[r²SCAN] Ca3Zn3BiAs2H3 (R3), on the lattice of Ca3Zn3BiSb2H3 (remark: doubtful): mean electronic relative permittivity = 10.54, long-wavelength refractive index (mean over directions) = 3.247
[GGA-PBEsol] RaBaTe6 (P-4) (remark: doubtful): mean electronic relative permittivity = 17.61, long-wavelength refractive index (mean over directions) = 4.197
[EV93] LiNbO3-type ZnSnO3 (R3c), +2% biaxial strain in the (11-20) plane: mean electronic relative permittivity = 4.511, long-wavelength refractive index (mean over directions) = 2.124
[GGA-PBEsol] LuMgNO (Pmma) (remark: doubtful): mean electronic relative permittivity = 5.069, long-wavelength refractive index (mean over directions) = 2.252
[GGA-PBEsol] NaK5O2S (Cm) (remark: doubtful): mean electronic relative permittivity = 3.414, long-wavelength refractive index (mean over directions) = 1.848
[GGA-PBEsol] Rb2PdOSe (Imm2) (remark: doubtful: differences from other cells or methods may come from unequal k-meshes, smearings or other settings): mean electronic relative permittivity = 5.537
[r²SCAN] Rb2AsI5 (I4mm): mean electronic relative permittivity = 3.976, long-wavelength refractive index (mean over directions) = 1.994, birefringence (extraordinary less ordinary index) = -0.264
[GGA-PBEsol] ordered Mg0.5Hg0.25Zn0.25Te0.75S0.25 (Cm) (remark: doubtful): mean electronic relative permittivity = 7.793, long-wavelength refractive index (mean over directions) = 2.792
[GGA-PBEsol] Be3Sr3Sb2AsH3 (R3): mean electronic relative permittivity = 9.649, long-wavelength refractive index (mean over directions) = 3.106
[r²SCAN] AgCuAl2S4 (I-42m): mean electronic relative permittivity = 5.648, long-wavelength refractive index (mean over directions) = 2.377
[r²SCAN+D4] Zn2CdS3 (Cc), under 8 GPa: mean electronic relative permittivity = 5.506, long-wavelength refractive index (mean over directions) = 2.346
[EV93] Sc2SrS4 (I422), fixed SrAl2S4 cell: mean electronic relative permittivity = 5.378, long-wavelength refractive index (mean over directions) = 2.319
[r²SCAN] PtAgKF6 (P312): mean electronic relative permittivity = 2.346, long-wavelength refractive index (mean over directions) = 1.532, birefringence (extraordinary less ordinary index) = -0.137
[GGA-PBEsol] Al2ScRb3Sb3H3 (R3): mean electronic relative permittivity = 6.954, long-wavelength refractive index (mean over directions) = 2.637
[r²SCAN] CsAgC2 (C2/m): mean electronic relative permittivity = 3.092, long-wavelength refractive index (mean over directions) = 1.758
[GGA-PBEsol] SnS2 (Fd-3m), +3.6% shear strain between [001] and [110] (remark: doubtful): mean electronic relative permittivity = 7.344, long-wavelength refractive index (mean over directions) = 2.710 [experiment: unstrained SnS2 (P-3m1): electronic permittivity 7.6 (in the basal plane), refractive index 2.85 (in the basal plane)]
[GGA-PBEsol] Al5N3O3 (Pmm2): mean electronic relative permittivity = 3.633, long-wavelength refractive index (mean over directions) = 1.906
[GGA-PBEsol] ordered LiMg0.25Zn0.75As (P-43m) (remark: doubtful): mean electronic relative permittivity = 11.55, mean lattice thermal conductivity at 300 K = 4.895 W/(m K), mean lattice thermal conductivity at 300 K with a single isotope of each element = 5.002 W/(m K), long-wavelength refractive index (mean over directions) = 3.398
[r²SCAN+D3(BJ)] MoInO4F (C2/m): mean electronic relative permittivity = 2.914, long-wavelength refractive index (mean over directions) = 1.707
[HLE16] NbKO3 (P4mm), +1% strain applied along the [001] axis: mean electronic relative permittivity = 5.362, long-wavelength refractive index (mean over directions) = 2.316, birefringence (extraordinary less ordinary index) = -0.397 [experiment: unstrained NbKO3 (Amm2): electronic permittivity 4.69, refractive index 2.23, size of the birefringence 0.1478 (single crystal)]
[GGA-PBEsol] SbScO3 (R3m): mean electronic relative permittivity = 4.862, long-wavelength refractive index (mean over directions) = 2.205, birefringence (extraordinary less ordinary index) = -0.128
[r²SCAN+D3(BJ)] geikielite (MgTiO3) (R-3), -1.2% uniaxial strain along [1-100]: mean electronic relative permittivity = 4.379, long-wavelength refractive index (mean over directions) = 2.093 [experiment: unstrained MgTiO3 (geikielite (hexagonal), R-3): refractive index 2.19 (mean index)]
[GGA-PBEsol] SrTa2S4O2 (C2): mean electronic relative permittivity = 7.322, long-wavelength refractive index (mean over directions) = 2.706
[r²SCAN] AgK2SbO4 (I-4), (001) in-plane biaxial strain of +1% (remark: doubtful): mean electronic relative permittivity = 3.301, long-wavelength refractive index (mean over directions) = 1.817